DFT results

rigid-ion Morse (force field) predicts that zirconium orthogermanate (ZrGeO₄) [P4/nbm] has an incompressibility of 262 GPa. Experimentally, ZrGeO4 (I41/a) has a bulk modulus of 238 GPa (high-pressure angle-dispersive powder X-ray diffraction).